Computed values

Crystal & Symmetry & Functional & V/N [Å3/atom] & expt. \\
\hline
Au3Ga & Cmcm & r2SCAN & 17.4 & - \\
NpO$_{8}$P$_{2}$Pb & R$\bar{3}$, #148 & r2SCAN & 13.2 & - \\
Al$_{3}$Pt$_{2}$Y & C2/m, #12 & r2SCAN & 18.0 & - \\
Mn$_{2}$O$_{7}$Ta$_{2}$ & C2/m, #12 & r2SCAN+U & 14.3 & - \\
Ge$_{4}$HgI$_{8}$ & C2/m, #12 & r2SCAN+rVV10 & 41.6 & - \\
InSc$_{5}$Zn$_{4}$ & P4/mmm, #123 & r2SCAN & 19.2 & - \\
Co$_{3}$Cs$_{2}$F$_{12}$Fe & R$\bar{3}$m, #166 & r2SCAN+U & 15.6 & - \\
C$_{17}$H$_{11}$CoN$_{3}$O$_{4}$ & Pc, #7 & r2SCAN+rVV10 & 9.9 & - \\
CaFeOSe & Pnma, #62 & r2SCAN & 18.8 & - \\
Pd$_{2}$SrTi & P4/mmm, #123 & r2SCAN & 20.0 & - \\
Br$_{6}$CdCs$_{3}$ & Cmc2$_{1}$, #36 & r2SCAN+rVV10 & 43.7 & - \\
CF$_{2}$NaO$_{3}$Yb & Pnma, #62 & r2SCAN & 12.2 & volume 12.27 Å³/atom (298 K, diffraction) \\